Calculated properties

1. Be7P2N8 [F-43m]: PBE rigidity modulus 197 GPa, Young's modulus 464 GPa
2. CaCu3Si4O12 [Im-3]: r2SCAN rigidity modulus 186 GPa, Young's modulus 456 GPa
3. HgCdTe2 [P2_12_12_1]: r²SCAN+rVV10 rigidity modulus 10.8 GPa, Young's modulus 27.9 GPa
4. LuGaAl [Pnma], no spin: r2SCAN rigidity modulus 57 GPa, Young's modulus 141 GPa
5. IrGa [P2_13]: PBE rigidity modulus 71.5 GPa, Young's modulus 191 GPa
6. NiTi4BN4 [P4/nmm]: r2SCAN rigidity modulus 160 GPa, Young's modulus 403 GPa
7. calcite-type indium borate [R-3c]: PBE rigidity modulus 68 GPa, Young's modulus 176 GPa
8. KZr2Ge2Te2 [I4/mmm]: r2SCAN rigidity modulus 34 GPa, Young's modulus 85 GPa
9. PtPb [P6_3/mmc]: r2SCAN rigidity modulus 34 GPa, Young's modulus 92 GPa
10. RbNaV2O6 [P-1]: r2SCAN rigidity modulus 11.4 GPa, Young's modulus 30 GPa
11. titanium monosilicide [Cmmm]: r2SCAN rigidity modulus 52 GPa, Young's modulus 138 GPa; vs lab value: TiSi (Pnma): Young's modulus = 264 GPa (polycrystal, nanoindentation at 50 mN)
12. ZrSiO [P4/nmm]: r2SCAN rigidity modulus 122 GPa, Young's modulus 301 GPa